First-principles data

With LDA (VWN), we obtain for PuPt [#166] (remark: not the ground state) a calculated bandgap energy of 0.00 eV.
With HSE06+D3, we obtain for C2H6Cl2SO [#4] an average of the 3 shortest interatomic distances from the O site of 2.125 angstrom.
With PET-OMat-S (machine-learned potential), we obtain for RuPt4Zn [#123] a G_VRH of 87.86 GPa, a Hill-averaged Young's modulus of 233.1 GPa, an elastic modulus C11 of 374.7 GPa, an elastic modulus C12 of 136.0 GPa, an elastic modulus C13 of 174.4 GPa and an elastic modulus C33 of 302.5 GPa.
With HSE06, we obtain for TaNi5 [#216] an enthalpy of formation of -0.09 eV/atom.
Calculations on AgYF4 [#123] with PBEsol yield an average volume per atom of 14.0 A^3/atom.
With HSE06, we obtain for Hg5MgSe5Te [#25] a calculated minimum direct energy gap of 0.257 eV.
With PET-OMat-S (machine-learned potential), we obtain for LaCuAg3Si2 [Amm2] (+3% biaxial strain in the (001) plane) an average volume per atom of 18.9 A^3/atom.
With HSE06, we obtain for K2NiPbO4 [P2/m] (spins alternating (001) planes) a calculated bandgap energy of 2.38 eV.
With r2SCAN, we obtain for CdSnZn2O4 [#10] an optical absorption threshold at 10 per micron of 1.742 eV, a reflectivity at 589 nm of 27.01 %, an index of refraction at 589 nm of 2.937, a k at 589 nm of 0.771, an index of refraction at 193 nm of 1.782 and a k at 193 nm of 1.065.
With r2SCAN, we obtain for Ba2CaB2Se6 [C2/m] an enthalpy of formation of -1.37 eV/atom.
Calculations on PbIrF6 [#148] with LDA (remark: doubtful: it includes the strain energy of another functional's geometry) yield an enthalpy of formation of -2.04 eV/atom.
With PBEsol, we obtain for YRh2Zn3 [P6/mmm] a N(E) within ~0.2 eV of E_F of 0.599 states/eV per atom, a G_VRH of 51.03 GPa, a Hill-averaged Young's modulus of 135.9 GPa, an elastic modulus C11 of 178.3 GPa, an elastic modulus C12 of 98.66 GPa and an elastic modulus C13 of 106.1 GPa.
Calculations on Zn2TiO4 [#95] ((001)-plane biaxial strain: -0.75%) with r2SCAN yield an average volume per atom of 10.8 A^3/atom. In the lab, unstrained Zn2TiO4 (P4322) shows a volume of 10.81 Å³/atom (diffraction).
Calculations on Sc2GaAl2N5 [#119] with r2SCAN (remark: doubtful) yield a hole conductivity effective mass (directional harmonic mean) of 0.951 m_e.
With vdW-DF-cx, we obtain for Sc3IrRhPb [P4mm] (remark: doubtful: it includes the strain energy of another functional's geometry) a relative energy taking the I4/mmm atomic ordering with 100% unlike-species pairs as zero of 4.766 meV/atom.
With SevenNet-l3i5 (machine-learned potential), we obtain for La2PtCuAl4 [#38] an enthalpy of formation of -0.71 eV/atom.
Calculations on Si2CGe [#8] ((001)-plane biaxial strain: +1.5%) with r2SCAN yield an average volume per atom of 15.5 A^3/atom.
Calculations on bromoform (CHBr3) [P63] (at 2 GPa) with rVV10 (remark: doubtful) yield a hole conductivity effective mass (directional harmonic mean) of 0.975 m_e.
Calculations on TiSe [P-6m2] with HSE06 yield a N(E) within ~0.2 eV of E_F of 0.112 states/eV per atom.
Calculations on Ni4Cd3Al [#139] with PBEsol yield an enthalpy of formation of -0.11 eV/atom.
Calculations on PtIn3 [#139] with PBEsol yield a N(E) within ~0.2 eV of E_F of 0.434 states/eV per atom and a Fermi-surface average of v_F of 9.083 10⁵ m/s.
Calculations on MnFe3 [#51] with MEAM (force field) yield an average volume per atom of 11.8 A^3/atom.
Calculations on SnC9Si2 [P-4m2] (+1.2% uniaxial strain along [110]) with PBEsol yield a N(E) within ~0.4 eV of E_F of 0.082 states/eV per atom, an E(ε) − E(0) of 1.256 meV/atom and a uniaxial stress (tension positive) of 4.231 GPa.
Calculations on OsO2F4 [P61] with r²SCAN+D3(BJ) yield an effective mass of electrons of 3.91 m_e.